β-tin Si (#141), under biaxial strain of +2% in the (001) plane, other dimensions fixed by GGA-PBEsol → mean distance to the nearest neighbour 2.520 Å, shortest distance from Si to its first shell of neighbours 2.520 Å, longest distance from Si to its first shell of neighbours 2.643 Å
MgSiO3 (#161), -1.6% uniaxial strain parallel to [1-100] by GGA-PBEsol → mean transverse strain 0.419 %
Ag3CuCl2Br2 (#166), under 3 GPa pressure by PW91 → calculated band gap 0.1 eV
In3TeSeS (#8) by PBE+D3(BJ) → formation energy -0.4 eV per atom
1T-FeCl2 (#164), C2/m symmetry prior to optimization by GGA-PBE → density of states within about 0.2 eV of the Fermi level 0.856 states/eV per atom, mean Fermi velocity 1.371 10⁵ m/s, spin polarisation near the Fermi level -100 %, largest spin moment on one atom 3.409 μB [expt.: FeCl2 (hexagonal, R-3m): ordered moment = 4.4 μB (for Fe, neutron diffraction)]
ordered In0.5Al0.5Sb (#160), under biaxial strain of +0.75% in the (0001) plane by GGA-PBE → mean electron effective mass 0.03 electron masses
Sn3PtS7Se (#160), -0.5% uniaxial strain parallel to [0001] by GGA-PBEsol → volume 23 Å³ per atom
Ga2CS (#160), -2% uniaxial strain parallel to [0001] by GGA-PBEsol → energy relative to the unstrained cell 3.518 meV/atom, uniaxial stress, positive in tension -3.329 GPa
1T-HfS2 (#164) by optB88-vdW → volume 22 Å³ per atom
cubic Cs3Sb (#225), -1% uniaxial strain parallel to [110] by GGA-PBE → mean electron effective mass 0.15 electron masses
delta′-NbN (P63/mmc), +0.8% uniaxial strain along [0001] by GGA-PBEsol → mean transverse strain -0.167 %
Cd2HgS2Se (Imm2) by GGA-PBE → volume 28 Å³ per atom
ScTaInC (P-3m1), P3m1 order with 0% unlike pairs by RPBE → density of states within about 0.4 eV of the Fermi level 0.415 states/eV per atom
In2Ga3Al3N8 (Pm), Pm order with 43% unlike pairs by PET-OMat-S (machine-learned potential) → formation energy -0.7 eV per atom
klockmannite CuSe by PET-MAD-S 1.6 (machine-learned potential) (remark: doubtful: it includes the strain energy of another functional's geometry) → formation energy -0.2 eV per atom [expt.: formation enthalpy = -39.6 kJ/mol (at 298 K, by calorimetry)]
LuLaTe6 (#38) by DFT-LDA → density of states within about 0.2 eV of the Fermi level 0.255 states/eV per atom
InGaS3 (#155) by MACE-MPA-0 (machine-learned potential) → bulk modulus 80 GPa
WMo2C3 (P-6m2) by r²SCAN → elastic constant C33 926.6 GPa, elastic constant C44 281.1 GPa, Poisson's ratio (Hill average) 0.213, longitudinal speed of sound in a polycrystal 8.163 km/s, transverse speed of sound in a polycrystal 4.928 km/s, elastic Debye temperature 743.9 K
Te3MoO12 (P4/m) by GGA-PBEsol → density 5.368 g/cm³, mean distance to the nearest neighbour 1.899 Å, lattice constant a 5.230 Å, lattice constant c 7.584 Å, mean distance from the Te site to its 5 nearest neighbours 1.909 Å
Ga2Al2SnO8 (#12) by GGA-PBE → hole mass (harmonic mean over directions) 2.933 m_e
ordered Ge0.75Si0.25 (#115) by r²SCAN → elastic constant C33 133.1 GPa, elastic constant C44 71.11 GPa, Poisson's ratio (Hill average) 0.190, Vickers hardness (empirical estimate) 8.928 GPa, longitudinal speed of sound in a polycrystal 5.779 km/s, transverse speed of sound in a polycrystal 3.574 km/s
InGaZnO4 (#160), under biaxial strain of +1.6% in the (0001) plane by r2SCAN+rVV10 → volume 12 Å³ per atom
InGa3TeSe3 (P3m1), -0.75% biaxial strain in the (0001) plane by PBE+D3(BJ) → volume 27 Å³ per atom
TaCoAl (#65), under 4.5 GPa pressure by GGA-PBEsol → lattice constant a 3.769 Å, lattice constant b 11.81 Å, lattice constant c 3.671 Å, density 10.85 g/cm³, mean distance to the nearest neighbour 2.631 Å, shortest distance from Al to its first shell of neighbours 2.631 Å
LiBF4 (#63) by r²SCAN (remark: doubtful) → hole mass (harmonic mean over directions) 4.402 m_e
RuRhAl2 (P4/mmm), +2% uniaxial strain along [110] by MACE-MPA-0 (machine-learned potential) → volume 14 Å³ per atom
Cd2ZnS3 (#156), at the lattice parameters of Cd2ZnSe3 by PET-OMAD-S (machine-learned potential) → shear modulus (Hill average) 21.91 GPa, Young's modulus (Hill average) 54.03 GPa, elastic constant C11 64.31 GPa, elastic constant C12 20.02 GPa, elastic constant C13 14.32 GPa, elastic constant C33 78.23 GPa
SbBN2 (#164) by HSE → calculated band gap 2.3 eV
LiPF6 (#148) by mBJ → mean electron effective mass 1.57 electron masses
SnSi5C6 (#156), under 1.5 GPa pressure by PW91 → hole mass (harmonic mean over directions) 0.619 m_e
layered hexagonal ScN by GGA-PBEsol → volume 13 Å³ per atom [expt.: ScN (Fm-3m): volume = 11.46 Å³/atom (diffraction)]
Zn3SSe2 (#119), -1% uniaxial strain parallel to [001] by PBE0@PBE → calculated smallest direct gap 3.350 eV